1. In3P2As (I-4m2): GFN1-xTB (tight binding) volume 27.0 Å³ per atom
2. Li2SrTa2Te7 (I4/mmm): SevenNet-l3i5 (machine-learned potential) volume 27.7 Å³ per atom
3. LiCuClBr (P3m1): PBE+U+SOC volume 22.6 Å³ per atom
4. T′-Pr2CuO4 (I4/mmm), +2.4% biaxial strain in the (001) plane: PBE volume 13.9 Å³ per atom [expt.: unstrained Pr2CuO4 (I4/mmm): volume = 13.69 Å³/atom (diffraction)]
5. PtCuGa6 (P-6m2): PET-OMat-S (machine-learned potential) volume 17.6 Å³ per atom
6. FeAl (Pm-3m), +1.6% biaxial strain in the (001) plane: LDA volume 11.3 Å³ per atom [expt.: unstrained FeAl (Pm-3m): volume = 12.32 Å³/atom (diffraction)]
7. Ni3TeO6 (R3): PBE volume 10.7 Å³ per atom [expt.: volume = 10.34 Å³/atom (diffraction)]
8. Mg3Zn5SSe7 (Pm), -3% equibiaxial strain in (010): PET-OMat-S (machine-learned potential) volume 23.5 Å³ per atom
9. NiAgCu2 (I-4m2), +1.2% [110] uniaxial strain: r²SCAN volume 12.7 Å³ per atom
10. rutile HfO2 (P42/mnm): PBE volume 12.7 Å³ per atom [expt.: HfO2 (P21/c): volume = 11.53 Å³/atom (diffraction)]
11. In4GaAl2P7 (R3m), -2% [0001] uniaxial strain: PBEsol volume 22.9 Å³ per atom
12. Pb7SeTe6 (C2/m): GFN1-xTB (tight binding) volume 29.4 Å³ per atom
13. NaCuCl2 (P4/mmm): PET-OMat-S (machine-learned potential) volume 19.3 Å³ per atom
14. TaNb2VO10 (Pm), -0.5% [100] uniaxial strain: PBEsol volume 13.3 Å³ per atom
15. D022 TaAl3 (I4/mmm), +1% [110] uniaxial strain: r²SCAN volume 15.8 Å³ per atom [expt.: unstrained TaAl3 (I4/mmm): volume = 15.75 Å³/atom (293 K, diffraction)]
16. GeBiSbSe4 (I-4m2): PBEsol volume 26.0 Å³ per atom
17. TbCoGa5 (P4/mmm), +3.6% equibiaxial strain in (100): PBE volume 18.4 Å³ per atom
18. Cd3SeTe2 (I-4m2), -1.2% [100] uniaxial strain: bond-order (force field) volume 31.6 Å³ per atom
19. L10 NiFe, pressurized to 5 GPa: PBE volume 11.1 Å³ per atom [expt.: NiFe (P4/mmm) at ambient pressure: volume = 11.49 Å³/atom (diffraction)]
20. ScGaN2 (P3m1), pressurized to 3 GPa: PBE volume 13.0 Å³ per atom
21. FeCoNi2 (Pmma): EAM (force field) volume 11.2 Å³ per atom
22. rock-salt SnSe (Fm-3m): PBE volume 27.7 Å³ per atom [expt.: volume = 27.27 Å³/atom (diffraction)]
23. MgGePBi (R3m), at 4 GPa: PBE volume 24.2 Å³ per atom
24. zinc-blende SiGe: r²SCAN volume 21.3 Å³ per atom
25. GeSi3O8 (P3): rigid-ion Morse (force field) volume 17.6 Å³ per atom
26. HfSn3S2Se6 (P3m1), +1.6% biaxial strain in the (0001) plane: LDA volume 24.3 Å³ per atom
27. rock-salt SnTe (Fm-3m): PBEsol volume 30.9 Å³ per atom [expt.: volume = 31.45 Å³/atom (diffraction)]
28. WPt2Te6 (C2/m): PBEsol volume 25.0 Å³ per atom
29. Ge5Si (P3m1), pressurized to 1 GPa: PET-OMat-S (machine-learned potential) volume 22.9 Å³ per atom
30. NaCl-type BaS, -1% [110] uniaxial strain: PW91 volume 33.4 Å³ per atom [expt.: unstrained BaS (Fm-3m): volume = 32.58 Å³/atom (diffraction)]
31. CuIn2AsS2 (I-4m2): PET-MAD-S 1.6 (machine-learned potential) volume 23.5 Å³ per atom
32. Zr4InAlC2 (P-6m2): PET-OMat-S (machine-learned potential) volume 18.0 Å³ per atom